{"compound": "Rh₄Zn₃Sb", "space_group": "I4/mmm", "system": "(100) face, 6.5 Å thick", "method": "r2SCAN meta-GGA", "work function [eV]": 4.68}
{"compound": "lanthanum orthoantimonate", "space_group": "C2/c", "system": "(001) face, 6.1 Å thick", "method": "r2SCAN+D4", "ionization potential [eV]": 5.82}
{"compound": "K2NiF4-type strontium orthotitanate", "system": "Mo substitutional on Ti (MoTi), site fraction 1/5", "method": "r2SCAN meta-GGA", "remark": "doubtful: the moment doesn't fit the electron count, so bands are partly filled on this k-mesh", "net spin moment of the cell [μB]": 1.778, "largest spin moment on one atom [μB]": 0.963}
{"compound": "Ag₂SnSe₂Te", "space_group": "Cm", "system": "P substitutional on Te (PTe), site fraction 1/6", "method": "optB88-vdW", "calculated gap between filled and empty levels [eV]": 0.000}
{"compound": "suredaite (PbSnS₃)", "method": "DFT (PBEsol)", "lattice constant a [Å]": 8.639, "lattice constant b [Å]": 3.809, "lattice constant c [Å]": 13.98, "density [g/cm³]": 6.094, "mean distance to the nearest neighbour [Å]": 2.582, "shortest distance between two atoms [Å]": 2.489, "observed": "a = 8.738, b = 3.792, c = 14.052 Å (diffraction, on the paper's own axes), density = 6.01 g/cm³ (orthorhombic, calculated from X-ray cell)"}
{"compound": "BaAs₃", "space_group": "P2₁/c", "system": "(010) face, 11.7 Å thick", "method": "r2SCAN meta-GGA", "mean distance to the nearest neighbour [Å]": 2.645, "distance between the film's outermost nuclei [Å]": 11.65, "shortest distance between two atoms [Å]": 2.378}
{"compound": "Hf₂CN₄", "space_group": "P3̄m1", "method": "r2SCAN meta-GGA", "mean electron mass [electron masses]": 0.90}
{"compound": "Sr3Pd4Bi2Sb2", "space_group": "P-3m1", "system": "neutral Pd vacancy (3-fold site), 44-atom cell, from the pure elements", "method": "DFT (PBEsol)", "defect formation energy [eV]": 0.98}
{"compound": "TiTaMn", "system": "film with its surfaces parallel to the (110) planes, thickness ≈ 11 Å, Fe substituted for the outermost Mn", "method": "HSE06 hybrid DFT", "work function [eV]": 4.28}
{"compound": "Sr₂Au₃Ag", "space_group": "Cm", "system": "neutral Au vacancy defect (VAu) (site 3 of 3), periodic cell with 24 atoms", "method": "r2SCAN meta-GGA", "density of states within about 0.4 eV of the Fermi level [states/eV per atom]": 0.313}
{"compound": "Ga₂AlP₂As", "space_group": "P1", "system": "neutral Ga vacancy defect (VGa) (site 3 of 4), periodic cell with 24 atoms", "method": "SCAN", "calculated widest gap near the Fermi level [eV]": 1.325, "calculated gap between filled and empty levels [eV]": 0.000}
{"compound": "Sc₃TiIr₄", "space_group": "P4/mmm", "system": "(110) face, 4.4 Å thick", "method": "DFT (PBEsol)", "work function [eV]": 3.99}
{"compound": "ordered Sc₈Se₀.₅S₀.₅", "space_group": "P6̄2m", "method": "PET-MAD-S 1.6 (machine-learned potential)", "bulk modulus [GPa]": 61}
{"compound": "Ba₂SrPd₄Bi₃", "space_group": "C222", "system": "Cd substitutional on Bi (CdBi) (5-fold site), site fraction 1/9", "method": "r2SCAN meta-GGA", "substitution energy [eV]": 0.65}
{"compound": "Zr₂Ir₂NiCuAl₂", "space_group": "P4̄m2", "system": "neutral Ir antisite on the Al site (IrAl), periodic cell with 32 atoms", "method": "HSEsol", "density of states within about 0.4 eV of the Fermi level [states/eV per atom]": 0.436}
{"compound": "Nb2V3Fe", "space_group": "P63/mmc", "method": "r2SCAN meta-GGA", "lattice constant a [Å]": 5.005, "lattice constant c [Å]": 8.006, "density [g/cm³]": 7.544, "mean distance to the nearest neighbour [Å]": 2.597, "shortest distance between two atoms [Å]": 2.471}
{"compound": "Ni₅Ge", "space_group": "Cmme", "system": "(110) face, 4.0 Å thick", "method": "HSE06 hybrid DFT", "remark": "doubtful", "work function [eV]": 4.55}
{"compound": "Zn₂Ge₃O₈", "space_group": "C2/m", "system": "(100) face, 9.6 Å thick", "method": "MACE-MPA-0 (machine-learned potential)", "surface energy [J/m²]": 0.61}
{"compound": "Pt₄Ag", "space_group": "C2/m", "system": "(110) face, 7.8 Å thick", "method": "EAM (force field)", "surface energy [J/m²]": 2.26}
{"compound": "cubic CuRh₂O₄", "system": "Se substitutional on O (SeO), site fraction 1/16", "method": "HSE03", "net spin moment of the cell [μB]": 4, "largest spin moment on one atom [μB]": 0.707}
{"compound": "Ba₄CoNi₃Ga₈", "space_group": "Cm", "method": "r2SCAN meta-GGA", "density [g/cm³]": 6.374, "mean distance to the nearest neighbour [Å]": 2.640, "lattice constant a [Å]": 8.172, "lattice constant b [Å]": 14.18, "lattice constant c [Å]": 6.372, "β of the conventional cell [°]": 108.7}
{"compound": "Sn3Ge3STe5", "space_group": "P1", "system": "neutral Sn vacancy (next to 6 Te), 24-atom cell, from the pure elements", "method": "DFT (PBEsol)", "defect formation energy [eV]": 0.73}
{"compound": "LaScFe₂O₆", "space_group": "R3", "system": "neutral La vacancy defect (VLa), periodic cell with 40 atoms", "method": "r2SCAN meta-GGA", "net spin moment of the cell [μB]": 37, "largest spin moment on one atom [μB]": 3.960}
{"compound": "RbLiCdS₂", "space_group": "C2/m", "system": "neutral Li vacancy defect (VLi), 30-atom supercell, elemental reference states", "method": "TM", "remark": "doubtful: it includes the strain energy of another functional's geometry", "defect formation energy [eV]": 3.37}
{"compound": "InGaPAs", "space_group": "R3m", "system": "neutral Ga vacancy defect (VGa) (site 4 of 4), 48-atom supercell, elemental reference states", "method": "r2SCAN+D3(BJ)", "remark": "doubtful: it includes the strain energy of another functional's geometry", "defect formation energy [eV]": 4.04}
{"compound": "MgCdSeTe", "space_group": "R3m", "system": "(112̄0) face, 6.6 Å thick", "method": "HISS+SOC", "remark": "doubtful: it includes the strain energy of another functional's geometry", "surface energy [J/m²]": 0.37}
{"compound": "Ag4InBi", "space_group": "F-43m", "system": "Cd substituting for In, 1 in 4", "method": "HSE06 hybrid DFT", "remark": "doubtful: it includes the strain energy of another functional's geometry", "substitution energy [eV]": 0.08}
{"compound": "4H(a)-tantalum diselenide", "system": "2D sheet, N = 4 layers", "method": "r2SCAN+D3(BJ)", "density of states within about 0.2 eV of the Fermi level [states/eV per atom]": 0.769}
{"compound": "TaNbP2", "space_group": "Pc", "system": "Sb substituting for P (next to 1 Nb and 5 Ta), 1 in 16", "method": "DFT (PBEsol)", "substitution energy [eV]": 2.83}
{"compound": "dicobalt boride", "space_group": "I4/mcm", "method": "DFT (PBEsol)", "lattice constant a [Å]": 4.902, "lattice constant c [Å]": 4.185, "density [g/cm³]": 8.499, "mean distance to the nearest neighbour [Å]": 2.101, "shortest distance between two atoms [Å]": 2.092, "observed": "a = 5.015, c = 4.22 Å (tetragonal), density = 8100 kg/m³, or 8.1 g/cm³"}
{"compound": "B1 lead telluride", "system": "Pd substitutional on Pb (PdPb), site fraction 1/16", "method": "r2SCAN meta-GGA", "remark": "doubtful", "calculated widest gap near the Fermi level [eV]": 0.434, "observed": "undoped PbTe (Fm-3m): band gap = 0.3 eV (approximate)"}
{"compound": "Ti₂CoNi₂Si₄", "space_group": "P3m1", "system": "(112̄0) face, 7.7 Å thick", "method": "DFT (PBEsol)", "surface energy [J/m²]": 2.22}